Calculated properties

Within r2SCAN meta-GGA, Ni2 Sb2 Ti1 Zn1 (space group No. 160) is found to have a cell volume per atom of 17 A^3/atom.
ordered Ba₀.₅Sr₀.₅F₂ (space group No. 11) was studied in r2SCAN meta-GGA, where its cell volume per atom equals 16 A^3/atom.
CsLaO2 (space group P63/mmc) was studied in r²SCAN+rVV10, where its cell volume per atom equals 21 A^3/atom.
Within r2SCAN meta-GGA, Be2 N3 Nb1 (space group No. 164) is found to have a cell volume per atom of 9 A^3/atom.
Within PBE0, Ba2 Ni1 O6 Po1 (space group No. 225) is found to have a cell volume per atom of 14 A^3/atom.
ZrSiB (space group P63/mmc) was studied in r2SCAN meta-GGA, where its cell volume per atom equals 13 A^3/atom.
When ZnIn2S4 (R3m) is measured, the volume is 22.90 Å³/atom (diffraction). Within r²SCAN+rVV10, indium zinc sulfide (ZnIn₂S₄) (space group No. 7) is found to have a cell volume per atom of 24 A^3/atom.
Fe3BN3 (space group P4mm) was studied in r2SCAN meta-GGA, where its cell volume per atom equals 10 A^3/atom.
In the lab, SiO2 (P3221) shows a volume of 12.56 Å³/atom (diffraction). Within r2SCAN meta-GGA, alpha-quartz silicon dioxide (space group No. 154) is found to have a cell volume per atom of 13 A^3/atom.
Within r²SCAN+U, Cs1 Fe1 Ge1 O4 (space group No. 5) is found to have a cell volume per atom of 19 A^3/atom.
When CsSnCl3 (Pm-3m) is measured, the volume is 33.35 Å³/atom (diffraction). Within r2SCAN meta-GGA, CsSnCl3 (space group R3m) is found to have a cell volume per atom of 36 A^3/atom.
Within r2SCAN meta-GGA, Pr2 Si1 (space group No. 166) is found to have a cell volume per atom of 34 A^3/atom.
Ta4CN3 (space group R3m) was studied in r2SCAN meta-GGA, where its cell volume per atom equals 11 A^3/atom.
Within HSE06 hybrid DFT, Bi2 O5 Tc1 (space group No. 15) is found to have a cell volume per atom of 14 A^3/atom.
C₂HO₂NS₂ (space group No. 14) was studied in r²SCAN+D4, where its cell volume per atom equals 14 A^3/atom.
KSr4B3N6 (space group Im-3m) was studied in r2SCAN meta-GGA, where its cell volume per atom equals 17 A^3/atom.
Within r2SCAN meta-GGA, K4NiO4 (space group P-1) is found to have a cell volume per atom of 18 A^3/atom.
Within r²SCAN+U, Ba4Co2Sc2O11 (space group R-3m) is found to have a cell volume per atom of 15 A^3/atom.
Within r2SCAN meta-GGA, Fe1 Mn2 Se4 (space group No. 227) is found to have a cell volume per atom of 21 A^3/atom.
In the lab, Ag1 Te3 (R3m) shows a volume of 28.44 Å³/atom (diffraction). Ag1 Te3 (space group No. 14) was studied in r2SCAN meta-GGA, where its cell volume per atom equals 32 A^3/atom.
Within r²SCAN+U, Co2 Cs3 O5 (space group No. 19) is found to have a cell volume per atom of 21 A^3/atom.
Li2Mn4CdP4 (space group Pmm2) was studied in r2SCAN meta-GGA, where its cell volume per atom equals 19 A^3/atom.
Eu1 Se6 Ta3 (space group No. 182) was studied in r2SCAN meta-GGA, where its cell volume per atom equals 24 A^3/atom.
U4Si3 (space group C2/m) was studied in r2SCAN meta-GGA, where its cell volume per atom equals 19 A^3/atom.